Calculated properties

TiVGeSi3 (C2, monoclinic)
functional: PET-OMat-S (machine-learned potential)
atomic volume: 14 Å³ per atom

GaAlSbP (P3m1, trigonal)
functional: PBE+D3(BJ)
atomic volume: 25 Å³ per atom

TlInF6 (R-3)
functional: MACE-MPA-0 (machine-learned potential)
atomic volume: 17 Å³ per atom

zinc blende HgSe
functional: PBEsol
atomic volume: 29 Å³ per atom
experiment: volume 27.98 Å³/atom (diffraction)

Ga2AlInAs3Sb (Pmm2, orthorhombic)
functional: PET-OMAD-S (machine-learned potential)
atomic volume: 25 Å³ per atom

Sn4Si3GeO16 (Pmm2, orthorhombic)
functional: MACE-MPA-0+D3(BJ) (machine-learned potential)
atomic volume: 10 Å³ per atom

chalcopyrite MgGeP2
functional: PBE
atomic volume: 23 Å³ per atom

ordered PbS0.5Se0.5 (R-3m, rhombohedral)
functional: PBE
atomic volume: 28 Å³ per atom

ordered Sn0.375Si0.625 (P-43m, cubic)
functional: PBE
atomic volume: 26 Å³ per atom

InAlPAs (R3m, rhombohedral)
functional: PET-MAD-S 1.6 (machine-learned potential)
atomic volume: 24 Å³ per atom

TiO2(B)
functional: SevenNet-l3i5 (machine-learned potential)
atomic volume: 12 Å³ per atom
experiment: TiO2 (P42/mnm): volume 10.39 Å³/atom (diffraction)

Sr2TeS (P4/mmm)
functional: PBEsol
atomic volume: 32 Å³ per atom

Nb2Cd3Sb2P2 (Cmm2, orthorhombic)
functional: PET-OMAD-S (machine-learned potential)
atomic volume: 24 Å³ per atom

hexagonal K3Sb
functional: r²SCAN
atomic volume: 43 Å³ per atom
experiment: volume 42.02 Å³/atom (diffraction)

Y2ScGaN4 (Cm, monoclinic)
functional: PBE
atomic volume: 13 Å³ per atom

B3Sb2As (Imm2, orthorhombic)
functional: PET-OMat-S (machine-learned potential)
atomic volume: 17 Å³ per atom